Simulation summary

nickel monosilicide in Pmmn, No. 59, -0.75% biaxial strain in the (001) plane by DFT (PBE) (remark: without LO-TO splitting) -> highest optical phonon frequency at Γ 398 cm^-1; vs observed: NiSi (Pnma): highest zone-centre phonon 398 cm⁻¹ (film, Raman scattering at room temperature)
GaS in R-3m, +1.2% biaxial strain in the (0001) plane by r2SCAN+rVV10 (remark: without LO-TO splitting) -> highest optical phonon frequency at Γ 358 cm^-1; vs observed: GaS (3R rhombohedral R-3m): highest zone-centre phonon 362 cm⁻¹ (film, Raman)
B2 CoGa by DFT (PBEsol) (remark: without LO-TO splitting) -> highest optical phonon frequency at Γ 243 cm^-1
iridium monosilicide in Pm-3m, No. 221 by DFT (PBE) (remark: without LO-TO splitting) -> highest optical phonon frequency at Γ 173 cm^-1
HfO8TiZr2 in C222, No. 21, +0.8% uniaxial strain along [001] by DFT (r2SCAN) (remark: without LO-TO splitting) -> highest optical phonon frequency at Γ 817 cm^-1
O6PbSr2Ti in Fm-3m, No. 225 by SevenNet-l3i5 (machine-learned potential) (remark: without LO-TO splitting) -> highest optical phonon frequency at Γ 763 cm^-1
Ba2HgO4Zn in P4/mmm, No. 123, +2% biaxial strain in the (001) plane, other dimensions held by DFT (PBE) (remark: without LO-TO splitting) -> highest optical phonon frequency at Γ 581 cm^-1
indium(II) sulfide in C2/m, No. 12, -1% biaxial strain in the (001) plane by revPBE+D3(BJ) (remark: without LO-TO splitting) -> highest optical phonon frequency at Γ 302 cm^-1; vs observed: unstrained InS (Pnnm): highest zone-centre phonon 317.6 cm⁻¹ (single crystal, 300 K, Raman scattering)
ScAlN2 in P4/mmm, +2% uniaxial strain along [100] by DFT (PBEsol) (remark: without LO-TO splitting) -> highest optical phonon frequency at Γ 639 cm^-1
HfO6Pb2Zr in P4/mmm, No. 123 by SevenNet-l3i5 (machine-learned potential) (remark: without LO-TO splitting) -> highest optical phonon frequency at Γ 721 cm^-1
copper(II) sulphide in P42/mmc, No. 131 by DFT (LDA) (remark: without LO-TO splitting) -> highest optical phonon frequency at Γ 367 cm^-1; vs observed: CuS (hexagonal, P63/mmc): highest zone-centre phonon 474 cm⁻¹ (film, Raman spectroscopy)
zinc-blende GeSn by optB88-vdW (remark: without LO-TO splitting) -> highest optical phonon frequency at Γ 218 cm^-1
Al6AsSb5 in Cm, No. 8 by PET-MAD-S 1.6 (machine-learned potential) (remark: without LO-TO splitting) -> highest optical phonon frequency at Γ 344 cm^-1
GeO4Sn in Cmmm, No. 65 by PBEsol+D3(BJ) (remark: without LO-TO splitting) -> highest optical phonon frequency at Γ 781 cm^-1
VTiN2 in P-3m1 by MACE-MPA-0 (machine-learned potential) (remark: without LO-TO splitting) -> highest optical phonon frequency at Γ 519 cm^-1
Al2AsP in Cm, No. 8 by PET-OMat-S (machine-learned potential) (remark: without LO-TO splitting) -> highest optical phonon frequency at Γ 417 cm^-1
calcium diiodide in Pnnm, No. 58, +1.6% uniaxial strain along [010], other dimensions held by DFT (PBEsol) (remark: without LO-TO splitting) -> highest optical phonon frequency at Γ 191 cm^-1
CoFe in Pm-3m, No. 221 by DFT (PBEsol) (remark: without LO-TO splitting) -> highest optical phonon frequency at Γ 249 cm^-1
InAlO3 in R3m, on the lattice of GaAlO3 by PBE+D3(BJ) (remark: without LO-TO splitting) -> highest optical phonon frequency at Γ 732 cm^-1
CGeSi2 in I-42d, No. 122 by DFT (r2SCAN) (remark: without LO-TO splitting) -> highest optical phonon frequency at Γ 701 cm^-1
CuGaO2 in P63/mmc, on the lattice of CuInO2 by PET-OMat-S (machine-learned potential) (remark: without LO-TO splitting) -> highest optical phonon frequency at Γ 571 cm^-1; vs observed: unstrained CuGaO2 (rhombohedral delafossite, R-3m): highest zone-centre phonon 729 cm⁻¹ (Raman spectroscopy)
α-nickel sulphide in P63/mmc, No. 194, -2.4% biaxial strain in the (0001) plane by DFT (r2SCAN) (remark: without LO-TO splitting) -> highest optical phonon frequency at Γ 298 cm^-1; vs observed: unstrained NiS (R3m): highest zone-centre phonon 370 cm⁻¹ (Raman)
Na2Zn in I4/mcm, No. 140 by DFT (PBE) (remark: without LO-TO splitting) -> highest optical phonon frequency at Γ 149 cm^-1
vacancy-ordered double perovskite rubidium hexachlorostannate(IV) by DFT (PBE) (remark: without LO-TO splitting) -> highest optical phonon frequency at Γ 286 cm^-1; vs observed: highest zone-centre phonon 318.2 cm⁻¹ (single crystal, 295 K, Raman)